Simulation summary

Q: What does DFT-PBE give for TaSbSe5 in I4mm?
A: The volume is 47 A^3/atom.

Q: What does r2SCAN+rVV10 give for Ni3Pd3FeMn in Pmmm (remark: doubtful: it includes the strain energy of another functional's geometry)?
A: The E_form is -0.2 eV/atom.

Task: estimate the AM05 result for PbBaPBr in Pmm2.
Answer: volume 44 A^3/atom

Task: estimate the DFT-PBE result for Mn2NCl in P3m1 (without spin polarization).
Answer: volume 12 A^3/atom

Q: What does PBE+D3(BJ) give for ZrSSe in P-3m1?
A: The E_form is -1.5 eV/atom.

Q: What does vdW-DF-cx give for Pd4SnTe5Se5 in P3m1?
A: The E_form is -0.2 eV/atom.

Q: What does AM05 give for Bi4As in I4/mmm?
A: The volume is 28 A^3/atom.

Q: What does DFT-PBE give for IrRh2Co9 in P-62m?
A: The net magnetization is 1.4 μB/atom.

Task: estimate the DFT-r2SCAN result for WVS3Te in P3m1 (with the lattice vectors of TaWS3Te).
Answer: net magnetization 0.2 μB/atom

Q: What does DFT-PBEsol give for cubic perovskite CsCdF3 in Pm-3m (+3.6% shear strain between [001] and [110])?
A: The calculated minimum direct band gap is 3.925 eV.

Q: What does DFT-PBEsol give for rhombohedral NiLaO3?
A: The lattice parameter a is 5.412 Å, the length of lattice vector c is 12.94 Å, the volumetric mass density is 7.457 g cm⁻³ and the ⟨dNN⟩ is 2.021 Å.
In experiments on it, a = 3.846 Å (perovskite, pseudocubic cell) and the density is 7.219 g/cm³ (rhombohedral).

Task: estimate the PET-OMAD-S (machine-learned potential) result for vanadium dioxide(R) (+1% (001) biaxial strain).
Answer: elastic strain energy 2.532 meV per atom and avg. in-plane stress (+ = tension) 4.327 GPa

Task: estimate the PET-OMAD-S (machine-learned potential) result for BiVO4 in P-4m2.
Answer: volume 11 A^3/atom
Experimentally, BiVO4 (Pbcn) has a volume of 13.51 Å³/atom (diffraction).

Q: What does PBEsol+D3(BJ) give for Se (selenium) in P3121?
A: The shear modulus (VRH average) is 29.55 GPa, the aggregate Young's modulus Y (VRH) is 72.27 GPa and the total energy with respect to the P3221 structure is 0.00 meV per atom.
In the lab, it shows a shear modulus of 6.6 GPa (trigonal gray, polycrystal) and a Young's modulus of 24 GPa.

Task: estimate the DFT-PBEsol result for MgSrO2 in Pnma (remark: doubtful: this method may have relaxed the cell to another structure than the given one).
Answer: volume 13 A^3/atom

Task: estimate the Tersoff (force field) result for ordered Ge0.75Si0.25 in R3m (-1.2% (11-20) biaxial strain) (remark: without LO-TO splitting).
Answer: top zone-centre optical mode 441 cm-1

Q: What does MACE-MPA-0 (machine-learned potential) give for B2 nickel monoaluminide in Pm-3m (+1.2% axial strain in the [001] direction)?
A: The volume is 12 A^3/atom.
In the lab, unstrained NiAl (Pm-3m) shows a volume of 11.96 Å³/atom (diffraction).

Task: estimate the AM05 result for Ni2CoMn in Pmmm (-2.4% axial strain in the [100] direction).
Answer: net magnetization 0.0 μB/atom

Task: estimate the DFT-PBEsol result for wurtzite magnesium telluride (wurtzite input cell).
Answer: frequency of the lowest Γ-point optical mode (negative values denote imaginary frequencies) 36.34 cm-1 and mean clamped-ion dielectric constant 5.640

Q: What does DFT-r2SCAN give for Li4GeCO6 in C2 (under 16 GPa)?
A: The lattice parameter a is 8.972 Å, the b is 5.138 Å, the length of lattice vector c is 5.219 Å, the volumetric mass density is 3.493 g cm⁻³ and the ⟨dNN⟩ is 1.598 Å.

Task: estimate the SCAN result for In3O4Cl in P4/mmm (remark: doubtful).
Answer: DOS near EF (about ±0.2 eV) 0.014 states/eV per atom

Q: What does DFT-PBE give for Hg2AsI in R3m (-0.8% (0001) biaxial strain)?
A: The DOS near EF (about ±0.2 eV) is 0.087 states/eV per atom, the elastic strain energy is 1.092 meV per atom and the avg. in-plane stress (+ = tension) is -0.588 GPa.

Q: What does PBE+D3(BJ) give for ordered Hg0.5Zn0.5S in P3m1 (-0.5% (10-10) biaxial strain)?
A: The calculated minimum direct band gap is 0.603 eV.

Task: estimate the DFT-PBE result for AgMnAsS3 in Cc (on the lattice of AgHgAsS3).
Answer: net magnetization 0.8 μB/atom

Task: estimate the DFT-PBEsol result for PtCo2Fe in Pmmm.
Answer: lattice parameter a 2.607 Å, b 3.521 Å, length of lattice vector c 5.191 Å, volumetric mass density 12.85 g cm⁻³ and ⟨dNN⟩ 2.471 Å

Task: estimate the HSE06@PBE result for PtHfS4 in P2/m.
Answer: calculated electronic band gap 1.3 eV

Q: What does optB86b-vdW give for GeSb2S4 in R-3m (+1% (0001) biaxial strain)?
A: The DOS near EF (about ±0.2 eV) is 0.399 states/eV per atom.

Q: What does DFT-PBEsol give for Ba8As4OH2 in I4/mmm (+1% axial strain in the [001] direction)?
A: The volume is 30 A^3/atom.

Q: What does DFT-PBEsol give for Fe5SnN6 in C2/m?
A: The volume is 9 A^3/atom.

Q: What does MACE-MPA-0 (machine-learned potential) give for CaCNP in R3m (remark: without LO-TO splitting)?
A: The top zone-centre optical mode is 1775 cm-1.

Task: estimate the DFT-HSE06 result for Ti2LuNaO6 in Amm2.
Answer: calculated electronic band gap 4.0 eV

Task: estimate the GW (G0W0@PBE) result for ordered Al0.5Ga0.5N in P3m1 (with the lattice vectors of AlInN2).
Answer: calculated minimum direct band gap 2.549 eV